At the hybrid DFT (HSE06) level, orthorhombic C (carbon) (Fmmm) shows a calculated band gap of 0.0 eV. As measured, C (diamond, Fd-3m) has a band gap of 5.48 eV (298 K).

According to DFT (r2SCAN), TlCdF3 (P3m1) has a calculated band gap of 2.5 eV.

At the DFT (r2SCAN) level, hexagonal TbCuGe (P6_3/mmc) (nonmagnetic calculation) (remark: 4f levels left out) shows a calculated band gap of 0.0 eV.

According to hybrid DFT (HSE06), monoclinic BaCuSeI (Cc) has a calculated band gap of 2.6 eV.

According to DFT (r2SCAN), Ti2CN (P4/mmm) (no spin) has a calculated band gap of 0.0 eV.

At the DD-r2SCANH level, high-cristobalite aluminium orthophosphate shows a calculated band gap of 10.6 eV. When AlPO4 (phase not stated) is measured, the optical gap is 8.1 eV.

At the hybrid DFT (HSE06) level, monoclinic Sb3O4Cl (P2/c) shows a calculated band gap of 3.8 eV.

At the hybrid DFT (HSE06) level, hexagonal PF5 (pentafluorophosphorane) (P6_3/mmc) shows a calculated band gap of 10.1 eV.

At the r2SCAN+rVV10 level, SrICl (P-62m) shows a calculated band gap of 4.2 eV.

According to DFT (r2SCAN), Zr2TeSe (R3m) has a calculated band gap of 0.0 eV.

According to r2SCAN+rVV10, monoclinic LiPH3Cl (Pc) has a calculated band gap of 4.9 eV.

At the hybrid DFT (HSE06) level, rhombohedral NaCuNb2S4 (R3m) shows a calculated band gap of 0.7 eV.

At the DD-RSH-CAM level, orthorhombic magnesium silicon nitride (Pna2_1) shows a calculated band gap of 6.5 eV. As measured, it has a band gap of 5.6 eV (wurtzite-type superstructure, orthorhombic, powder, X-ray absorption and emission spectroscopy).

At the hybrid DFT (HSE06) level, Ca9Si3Sb2 (Pnma) shows a calculated band gap of 0.8 eV.

At the hybrid DFT (HSE06) level, RbAu2As (Pnma) shows a calculated band gap of 2.0 eV.

According to DFT (r2SCAN), tetragonal CsIF8 (I4mm) has a calculated band gap of 2.6 eV.